NaMgGaF6 in P-31c by r2SCAN -> average volume per atom 12.3 Å3/atom
hexagonal ordered Mg0.5Zn0.5Ag3 in P-6m2 by r2SCAN -> average volume per atom 16.9 Å3/atom
tetragonal Fe2PbF8 in I-42m by r2SCAN+U -> average volume per atom 13.5 Å3/atom
SrMg2Ni9 in R-3m by r2SCAN -> average volume per atom 13.4 Å3/atom
buetschliite-type K2MnSe2O6 by r2SCAN+U -> average volume per atom 15.5 Å3/atom [expt.: volume = 15.45 Å³/atom (diffraction)]
rhombohedral IrRh3K4S8 in R-3m by r2SCAN -> average volume per atom 20.0 Å3/atom
Mg2Al2Se5 in P-3m1 by r2SCAN+rVV10 -> average volume per atom 23.1 Å3/atom
tetragonal GaZnSr2 in P4/mmm by r2SCAN -> average volume per atom 29.3 Å3/atom
monoclinic Ga2Zn3Ba2 in C2/m by r2SCAN -> average volume per atom 26.6 Å3/atom
RbAgZnCl4 in P21/m by r2SCAN+rVV10 -> average volume per atom 25.8 Å3/atom
orthorhombic Sn2Co2Ti in Pmmn by r2SCAN -> average volume per atom 16.4 Å3/atom
cubic PrK2IO6 in Fm-3m by r2SCAN -> average volume per atom 15.1 Å3/atom
triclinic SrV3B4O12 in P1 by r2SCAN+U -> average volume per atom 10.1 Å3/atom
tetragonal RhZrSc2 in P4/mmm by r2SCAN -> average volume per atom 20.2 Å3/atom
hexagonal SnRh3CaSi in P-6m2 by r2SCAN -> average volume per atom 18.1 Å3/atom
Na2HoYS4 in P2/m by r2SCAN -> average volume per atom 22.5 Å3/atom
monoclinic Y6Cs2N2Te7 in C2/m by r2SCAN+rVV10 -> average volume per atom 32.4 Å3/atom
Er6Mn23 in Fm-3m by r2SCAN -> average volume per atom 17.4 Å3/atom
Pt5As in C2/m by r2SCAN -> average volume per atom 15.5 Å3/atom
orthorhombic PdCeCsTe3 in Cmcm by r2SCAN+rVV10 -> average volume per atom 34.6 Å3/atom
triclinic C14H17NO in P-1 by r2SCAN+rVV10 -> average volume per atom 8.3 Å3/atom
hexagonal GaCrNbC in P-6m2 by r2SCAN -> average volume per atom 13.1 Å3/atom
cubic CoMnCrSi in F-43m by r2SCAN -> average volume per atom 11.2 Å3/atom
tetragonal Cs2GeBr5F in I4mm by r2SCAN+rVV10 -> average volume per atom 32.4 Å3/atom